Within r2SCAN+rVV10, monoclinic RbTlTeO3 [P21/c] is found to have a bulk modulus of 23 GPa.

Experimentally, Hf0.5Ti0.5O2 (columbite-type (alpha-PbO2), disordered cations, Pbcn) has a bulk modulus of 147 GPa (ceramic, 300 K, high-pressure x-ray diffraction). monoclinic ordered Hf0.5Ti0.5O2 [P21/c] was studied in r²SCAN, where its bulk modulus equals 175 GPa.

Within r2SCAN+rVV10, tetragonal barium zinc nitride Ba2ZnN2 [I4/mmm] is found to have a bulk modulus of 62 GPa.

Experimentally, Lu2O3 (Ia-3) has a bulk modulus of 144 GPa (powder, equation of state). Within r²SCAN, Lu2O3 [Pbcn] is found to have a bulk modulus of 173 GPa.

monoclinic K2TaO3(OH) [Cm] was studied in r²SCAN, where its bulk modulus equals 68 GPa.

Within r2SCAN+rVV10, Tl4SiS4 [P21/c] is found to have a bulk modulus of 24 GPa.

Within r²SCAN, 2H-YCuO2 [P63/mmc] is found to have a bulk modulus of 128 GPa.

orthorhombic sodium titanium nitride NaTi3N4 [Cmmm] was studied in r²SCAN, where its bulk modulus equals 236 GPa.

Within r²SCAN, half-Heusler LiMgBi [F-43m] is found to have a bulk modulus of 34 GPa.

LN-type zinc metastannate was studied in r²SCAN, where its bulk modulus equals 195 GPa.

Mg2Ni3Si Laves phase was studied in r²SCAN, where its bulk modulus equals 140 GPa.

Within r2SCAN+rVV10, orthorhombic rubidium fluoride RbF3 [Cmcm] is found to have a bulk modulus of 28 GPa.

Within r²SCAN, triclinic potassium barium niobium sulfide KBa4Nb3S12 [P1] is found to have a bulk modulus of 22 GPa.

GdCo2B2 [I4/mmm] was studied in r²SCAN, where its bulk modulus equals 152 GPa.

Experiment gives MgH2 (P42/mnm) a bulk modulus of 43 GPa (give or take 2, at room temperature). Within r²SCAN, tetragonal magnesium hydride is found to have a bulk modulus of 53 GPa.

Within r²SCAN, LiCrHf2N4 [I-4m2] is found to have a bulk modulus of 222 GPa.

Within r2SCAN+rVV10, orthorhombic cesium silver oxide CsAgO [Cmcm] is found to have a bulk modulus of 23 GPa.

Within r²SCAN, orthorhombic sodium tin oxide Na2Sn2O5 [Cmcm] is found to have a bulk modulus of 101 GPa.

Within r²SCAN, rhombohedral potassium scandium diphosphate [R3] is found to have a bulk modulus of 52 GPa.

Within r²SCAN, NaSrTi2VSiO10 [C2] is found to have a bulk modulus of 98 GPa.

Within r2SCAN+rVV10, rhombohedral Cs3(PF6)2I [R-3c] is found to have a bulk modulus of 15 GPa.

trigonal HgZrTeO6 [P312] was studied in r²SCAN, where its bulk modulus equals 114 GPa.

In the lab, LaPO4 (P21/c) shows a bulk modulus of 99 GPa (monazite). Within r²SCAN, monoclinic lanthanum orthophosphate is found to have a bulk modulus of 116 GPa.

rhombohedral palladium silver hydride PdAgH2 [R-3m] (no spin) was studied in r²SCAN, where its bulk modulus equals 122 GPa.